| Compound | Symmetry | Case | Method | Remark | Result | measured |
|---|---|---|---|---|---|---|
| Ga5P2As3 | R3m, No. 160 | sulfur-for-phosphorus substitution (site 2 of 2), sublattice concentration 1/8 | PET-MAD-S 1.6+D3(BJ) (machine-learned potential) | - | substitution energy -0.1 eV | - |
| bcc indium | - | - | r²SCAN+SOC | - | volume 26 Å³ per atom | In (I4/mmm): volume = 25.49 Å³/atom (diffraction) |
| zinc blende SiGe(110) surface | - | H-capped slab of thickness 7.9 Å | HSE06@PBE | - | calculated smallest direct gap 1.871 eV | - |
| Fe2AsI | P4mm, No. 99 | 2D sheet, 4 monolayers | PBE+D3(BJ) | - | magnetic moment 1.2 μB per atom | - |
| HZO | P-4m2, No. 115 | - | HSE | - | calculated band gap 6.0 eV | - |
| MgLa2Ni2 | P4/mbm, No. 127 | zinc-for-nickel substitution, dopant: Zn, 12.5% | GGA-PBEsol | - | lattice constant a 7.598 Å; lattice constant c 3.835 Å; mean distance from the doped site to its nearest neighbour 2.560 Å; change in volume per atom 2.193 % | - |
| orthorhombic germanium monosulfide | Pnma, No. 62 | 2D sheet, 1L | LDA | doubtful | hole mass (harmonic mean over directions) 0.769 m_e | - |
| YInN2(110) surface | P4/mmm, No. 123 | 7.2 Å thick film | PW91 | doubtful: it includes the strain energy of another functional's geometry | surface energy 0.8 J/m² | - |
| 1T-hafnium disulfide | P-3m1, No. 164 | phosphorus-for-sulfur substitution, +1.6% (0001) epitaxial strain, dopant fraction 1/18 | PBE+D3(BJ) | - | lattice constant a 3.656 Å; lattice constant c 5.629 Å; mean distance from the doped site to its 3 nearest neighbours 2.567 Å; change in volume per atom -1.653 % | - |
| β-tin nitride | P63/m, No. 176 | - | GGA-PBEsol | - | lattice constant a 8.831 Å; lattice constant c 3.434 Å; density 5.902 g/cm³; mean distance to the nearest neighbour 2.029 Å; shortest distance between two atoms 2.024 Å | Sn3N4 (γ, spinel, Fd-3m): density = 7.42 g/cm³ |
| Th2Sn3Bi3 | R-3m, No. 166 | aluminum-for-tin substitution, sublattice concentration 1/12 | GGA-PBEsol | - | density of states within about 0.4 eV of the Fermi level 0.572 states/eV per atom | - |
| Al3GaP4 | P-43m, No. 215 | - | PET-MAD-S 1.6 (machine-learned potential) | - | volume 20 Å³ per atom | - |
| beta-cobalt(111) surface | - | 22.0 Å thick film | CHGNet 0.3.0 (machine-learned potential) | - | surface energy 1.3 J/m² | Co (Fm-3m): mean surface energy = 2.282 J/m² (high temperature, near melting point) |
| Y2Sc2InN5(100) surface | C2/m, No. 12 | 9.5 Å thick film | GGA-PBEsol | - | work function 3.4 eV | - |
| iron(001) surface | Fm-3m, No. 225 | 13.6 Å thick film | GGA-PBEsol | doubtful | surface energy 2.9 J/m² | Fe (δ, Im-3m): mean surface energy = 2.08 J/m² (polycrystal) |
| GdB12 | Fm-3m | - | SevenNet-0 (machine-learned potential) | - | volume 8 Å³ per atom | - |
| alpha-ThSi2-type lanthanum disilicide | I41/amd, No. 141 | - | GGA-PBE | - | formation energy -0.7 eV per atom | formation enthalpy = -44.4 kcal/mol (298 K) |
| gold(I) bromide | P42/ncm, No. 138 | 2D sheet, 3 monolayers | SCAN | - | calculated smallest direct gap 1.780 eV | - |
| LiTiO2 | I41/amd, No. 141 | - | r²SCAN+rVV10 | - | density of states within about 0.2 eV of the Fermi level 0.291 states/eV per atom | - |
| SiGe5C6 | P31m | - | GGA-PBEsol | - | bulk modulus 172 GPa | - |
| Sc2In2GaN5 | R3m, No. 160 | neutral indium vacancy (site 2 of 2), cell size N_atoms = 30 | optB88-vdW | doubtful: the moment doesn't fit the electron count, so bands are partly filled on this k-mesh | net spin moment of the cell 1.94 μB; largest spin moment on one atom 0.321 μB | - |
| indium antimonide | - | neutral indium-on-antimony antisite defect, cell size N_atoms = 32 | PBE+D3 | - | calculated gap between filled and empty levels 0.000 eV | - |
| Ge4Si3C | P3m1 | (11-20) surface, 3.7 Å film | r²SCAN | - | mean distance to the nearest neighbour 2.148 Å; distance between the film's outermost nuclei 2.710 Å; shortest distance between two atoms 1.808 Å | - |
| Bi4SeS5 | P21/m | - | GGA-PBEsol | - | volume 25 Å³ per atom | - |